Crystal	Space group	Case	lab value	Theory	Result
ilmenite-type magnesium metagermanate	-	-	MgGeO3 (Pbca): optical gap 5.68 eV (polycrystal, 295 K, diffuse reflectance)	HSE06 hybrid DFT	calculated energy gap 6.0 eV
Re2Co2BeSi	Cmcm	-	-	r2SCAN meta-GGA	shear modulus μ 193.5 GPa; elastic modulus (E) 482 GPa
TlLuTe2	R-3m	-	-	HSE06 hybrid DFT	calculated energy gap 1.1 eV
Mn3B	P6322	-	-	r2SCAN meta-GGA	energy lowering from the most stable collinear to a non-collinear spin structure 55.4 meV per magnetic atom; noncollinear stabilization energy with the crystal structure held fixed 60.9 meV per magnetic atom; energy lowering from the most stable planar or collinear to a non-coplanar spin structure 7.8 meV per magnetic atom; energy gain ΔE of the lowest spin order identified, collinear or noncollinear, vs. the candidate's own order 55.4 meV per magnetic atom; spin-spin angle θij of the nearest noncollinear pair 134 °; net magnetic moment per magnetic atom with unconstrained spin directions 0.00 μB
Tilden's reagent	Pnma	start: r²SCAN	-	GW (G0W0@r²SCAN)	calculated energy gap 3.9 eV
CoCrO(PO4)	C2/c	element: Cr	-	PBEsol+U+V	average linear-response Hubbard U 6.59 eV; linear-response inter-site V averaged over the ligands 1.23 eV; fraction of d character at the top of the valence band in PBEsol+U+V 18 %
Na4P2S7	Fmm2	-	-	G0W0 with the Bethe-Salpeter equation (from r²SCAN)	calculated optical gap E_opt from G_0W_0 plus the Bethe-Salpeter equation 3.70 eV; G0W0-BSE energy of the first direct exciton 3.70 eV; calculated electron–hole binding energy counted in the optical gap E_opt 0.71 eV
La2NiGaO6	C2/m	-	-	r²SCAN+U	volume 12 Å³/atom
Ca3Ge2O4Te3	R3m	-	-	r²SCAN+rVV10	magnetization M 0.0 Bohr magnetons per atom
AgCd	Pmma	-	AgCd (Pm-3m): formation enthalpy -18 kJ/mol	r2SCAN meta-GGA	ΔHf -0.1 eV atom⁻¹
NiMn2Cr2Se6	C2/m	-	-	r2SCAN meta-GGA	ρ 5.69 g/cc; signed distance to the hull of all other phases (positive above) 48 meV atom⁻¹; crystal binding energy relative to isolated atoms 3.78 eV atom⁻¹
Ca2RhH5	I4mm	-	-	HSE06 hybrid DFT	calculated smallest valence-to-conduction band separation at the same k-point 1.45 eV